First-principles data

Calculations on monoclinic CsLiH₄SO₅ (Cm) with PBE0@PBE yield a computed bandgap of 6.5 eV. Calculations on orthorhombic Ba₂SrTi₃O₉ (Amm2) (+2.4% biaxial strain parallel to (001), zero out-of-plane strain) with DFT (PBEsol) yield a computed bandgap of 2.1 eV. Calculations on BiTiO3 (Pm-3m) with revTPSS yield a computed bandgap of 0.0 eV. With HSE06@PBE, we obtain for Pb2ZrSnO6 (Pmm2) a computed bandgap of 3.9 eV. With DFT (PBE), we obtain for a sheet of Bi4SeTe5 (+1% uniaxial strain along a shortest lattice vector) a computed bandgap of 0.9 eV. With DFT (PBE), we obtain for monoclinic YGaAl₄N₆ (Cm) (in the ScGaAl₄N₆ lattice) a computed bandgap of 3.1 eV. Calculations on hexagonal Ag₂InGaO₄ (P6̄m2) with AM05 yield a computed bandgap of 0.3 eV. With HSE03, we obtain for orthorhombic Mo₃WS₈ (Imm2) ((010) biaxial strain, ε = +2%) a computed bandgap of 0.9 eV. Calculations on tetragonal mercuric bromide (P4₂/nmc) (-3% biaxial strain parallel to (001), zero out-of-plane strain) with GW (G₀W₀@PBE) yield a computed bandgap of 2.3 eV. In the lab, unstrained HgBr2 (Cmc21) shows a band gap of 3.5 eV (end member of Hg(BrxI1-x)2). With PBE0@PBE, we obtain for monoclinic SnGe₃O₈ (C2/m) ((001) biaxial strain, ε = -1%) a computed bandgap of 3.5 eV. With DFT (PBE), we obtain for rhombohedral Hf₂NbTi₂C₅ (R3m) ((0001) biaxial strain, ε = -1.5%) a computed bandgap of 0.0 eV. Calculations on SnSb (P-6m2) with DFT (PBE) yield a computed bandgap of 0.0 eV. In experiments on SnSb (alloy, R-3m), the band gap is 0 eV (metallic, no gap). With r2SCAN meta-GGA, we obtain for hexagonal Mg₂Cu (P6₂22) (uniaxial strain ε = -1% along [11̄00]) a computed bandgap of 0.0 eV. Experimentally, unstrained Mg2Cu (Fddd) has a band gap of 0 eV (metallic, no gap). With HSE06 hybrid DFT, we obtain for cubic perovskite lead titanate (under an applied pressure of 5 GPa) a computed bandgap of 2.7 eV. With r2SCAN meta-GGA, we obtain for orthorhombic barium cuprate (Pmma) a computed bandgap of 0.0 eV. With r²SCANh, we obtain for tetragonal Sr₂TiZrO₆ (I4/m) a computed bandgap of 3.9 eV. With HSE06@PBE, we obtain for trigonal W₃MoS₃Se₅ (P3m1) a computed bandgap of 0.9 eV. Calculations on monoclinic LiCa₄GaAs₄ (Cm) with HSE06@PBE yield a computed bandgap of 0.8 eV. Calculations on trigonal Cd₄SSe₂Te (P3m1) ((0001) biaxial strain, ε = +2%) with LDA (VWN) yield a computed bandgap of 0.0 eV. With HSE06 hybrid DFT, we obtain for Ge2As2Te5 (P-3m1) (at 1.5 GPa) a computed bandgap of 0.4 eV. With HSE06 hybrid DFT, we obtain for trigonal GeBiSb₃Se₇ (P3m1) (remark: doubtful: the step to a band edge, which was taken from another method's bands, may not hold here) a computed bandgap of 0.3 eV. With optB88-vdW, we obtain for a free-standing 2D crystal of NbMoSe₄ a computed bandgap of 0.0 eV. With PBE+D3(BJ), we obtain for monoclinic InSbS₃ (C2/m) a computed bandgap of 1.0 eV. Calculations on trigonal selenium (P3₂21) (under an applied pressure of 1 GPa) with DFT-LDA yield a computed bandgap of 0.2 eV. In experiments on Se (P3121) at ambient pressure, the band gap is 1.81 eV.